| formula | space group | system | functional | remark | result | expt. |
|---|---|---|---|---|---|---|
| rock-salt ScSe | - | Te_Se defect, 1 in 16 | r²SCAN | - | density of states within about 0.4 eV of the Fermi level 0.628 states/eV per atom | - |
| ScTiTaO6 | P42nm | (100) surface, 9.4 Å film | GAM | - | electron affinity 4.8 eV | - |
| Ti₂InN (112̄0) surface | R3̄m | 6.1 Å film | LDA | - | density of states within about 0.2 eV of the Fermi level 0.718 states/eV per atom | - |
| InAlSe₃ | R3m | two-dimensional crystal, 2 layers | TASK | - | calculated smallest direct gap 0.476 eV | - |
| Ca₅SbP₂ | I4/mcm | neutral Sb_Ca defect (3-fold site), 32-atom cell | GGA-PBEsol | - | density of states within about 0.4 eV of the Fermi level 0.293 states/eV per atom | - |
| ZrReSe₄ | C2/m | - | rVV10 | - | density of states within about 0.4 eV of the Fermi level 0.515 states/eV per atom; shear modulus (Hill average) 17.59 GPa; Young's modulus (Hill average) 46.21 GPa; Poisson's ratio (Hill average) 0.313 | - |
| Cu7In6 | R-3m | Zn substituting for In (16-fold site), 1 in 24 | r²SCAN+SOC | - | density of states within about 0.4 eV of the Fermi level 0.320 states/eV per atom | - |
| Ti₄AlSiN₂ | P6̄m2 | neutral V_N defect, 32-atom cell | r²SCAN | - | density of states within about 0.4 eV of the Fermi level 0.492 states/eV per atom | - |
| Hf₄Zr₄MoW₃Ir₄ | P4̄3m | - | HSE | - | calculated band gap 0.0 eV | - |
| SiBiTe₃ | P3̄1m | two-dimensional crystal, 1 layer | PBEsol+D3 | - | calculated band gap 1.3 eV | bulk SiBiTe3 (R-3): band gap = 0.25 eV (infrared absorption edge) |
| ZrBi (1 1 0) surface | P4/nmm | 11.2 Å film | r²SCAN | - | surface energy 0.6 J/m2 | - |
| rock-salt SrS | - | neutral V_Sr defect, 32-atom cell, S-rich | MS0 | doubtful: it includes the strain energy of another functional's geometry | formation energy 3.3 eV | - |